Simulation summary

* AuAg$_6$ (space group R-3m), at 2.5 GPa: OFR2 volume per atom 16.6 Å3/atom
* CrTa$_4$NbSi$_6$ (space group P2/m): hybrid DFT (HSE06) volume per atom 16.6 Å3/atom
* Y$_3$Ni$_2$MnAl$_3$ (space group P-62m), (0001) biaxial strain, ε = -0.75%: DFT (PBEsol) volume per atom 17.9 Å3/atom
* La$_3$Ni$_2$Sn$_7$ (space group Cmmm): DFT (r2SCAN) volume per atom 24.8 Å3/atom
* Pd$_3$Co (space group P6$_3$/mmc): MACE-MPA-0 (machine-learned potential) volume per atom 14.6 Å3/atom
* In$_6$GaN$_7$ (space group R3), uniaxially strained by -1.2% along [1-100]: DFT (PBEsol) volume per atom 14.8 Å3/atom
* NaCrSe$_2$ (space group P-3m1), at 4.5 GPa: optPBE-vdW volume per atom 19.7 Å3/atom [measured: NaCrSe2 (R-3m) at ambient pressure: volume 20.34 Å³/atom (4 K, diffraction)]
* Tl$_2$Ni$_3$Se$_4$ (space group Fmmm): hybrid DFT (HSE06) volume per atom 23.4 Å3/atom
* α-WB, at 10 GPa: CHGNet 0.3.0 (machine-learned potential) volume per atom 10.2 Å3/atom [measured: WB (I41/amd) at ambient pressure: volume 10.27 Å³/atom (diffraction)]
* KNp2Te6 (space group Immm): SevenNet-l3i5 (machine-learned potential) volume per atom 34.1 Å3/atom
* ordered Ba$_{0.5}$Sr$_{0.5}$TiO$_3$ (space group P4/mmm), (001) biaxial strain, ε = +1.6%: rigid-ion Morse (force field) volume per atom 12.6 Å3/atom
* LiScSe2 (space group P3m1): HSEsol volume per atom 21.8 Å3/atom
* ordered Cd$_{0.8}$Hg$_{0.2}$S$_{0.6}$Te$_{0.4}$ (space group Cm): DFT (r2SCAN) volume per atom 29.0 Å3/atom
* AuCuFe$_2$O$_4$ (space group P-6m2), (0001) biaxial strain, ε = -2.4%: DFT (PBEsol) (remark: doubtful: it relaxed to a cell whose proportions differ from the given one's by over 8%) volume per atom 10.1 Å3/atom
* C20H16Br2 (space group P-1), at 4.5 GPa: r2SCAN+D3(BJ)+SOC volume per atom 8.4 Å3/atom [measured: C20H16Br2 (P-1) at ambient pressure: volume 10.60 Å³/atom (133 K, diffraction)]
* SrTaO$_3$ (space group I4/mcm), uniaxially strained by +0.5% along [110]: DFT (PBEsol) volume per atom 13.0 Å3/atom
* Rb2CdPb (space group Cmcm): hybrid DFT (HSE06) volume per atom 44.2 Å3/atom
* LaFe2Pb (space group P63/mmc): MACE-MPA-0 (machine-learned potential) volume per atom 22.7 Å3/atom
* ordered Sc$_{0.25}$In$_{0.25}$Al$_{0.5}$N (space group P3m1): PET-OMat-S (machine-learned potential) volume per atom 12.9 Å3/atom
* PbSrInSbO$_6$ (space group F-43m): hybrid DFT (HSE06) volume per atom 13.6 Å3/atom
* CrFeRhGe (space group F-43m): hybrid DFT (HSE06) (remark: doubtful) volume per atom 13.3 Å3/atom
* U2PtC2 (space group I4/mmm): hybrid DFT (HSE06) (remark: doubtful) volume per atom 16.3 Å3/atom
* BeMg$_4$Se$_3$Te$_2$ (space group Imm2): DFT (r2SCAN) volume per atom 26.9 Å3/atom
* ilmenite NiTiO$_3$, uniaxially strained by +1% along [0001]: MACE-MPA-0 (machine-learned potential) volume per atom 10.5 Å3/atom [measured: unstrained NiTiO3 (R-3): volume 10.08 Å³/atom (diffraction)]
* Ta$_3$TiC$_2$Si$_2$ (space group P3m1): HSEsol volume per atom 13.1 Å3/atom
* Zr$_2$V$_3$Mo$_2$ (space group R-3m): DFT (r2SCAN) volume per atom 16.3 Å3/atom
* Sr$_6$IrO (space group P-31m), uniaxially strained by +1.6% along [0001]: DFT (PBEsol) volume per atom 38.8 Å3/atom
* IrB (space group Cmcm), (010) biaxial strain, ε = +1.5%: DFT (r2SCAN) volume per atom 11.7 Å3/atom
* B$_5$P$_2$AsSb$_2$ (space group P1), P1 ordered phase, 67% dissimilar pairs: hybrid DFT (HSE06) volume per atom 14.2 Å3/atom
* LuGaAl$_2$O$_6$ (space group P4/mmm): SevenNet-l3i5 (machine-learned potential) volume per atom 9.8 Å3/atom
* TaTiCo3Cu (space group R3m): SOGGA11 volume per atom 13.3 Å3/atom
* cubic perovskite SrNbO$_3$ (space group Pm-3m), (001) biaxial strain, ε = -1%: DFT (PBEsol) volume per atom 12.8 Å3/atom [measured: unstrained SrNbO3 (Pnma): volume 13.07 Å³/atom (diffraction)]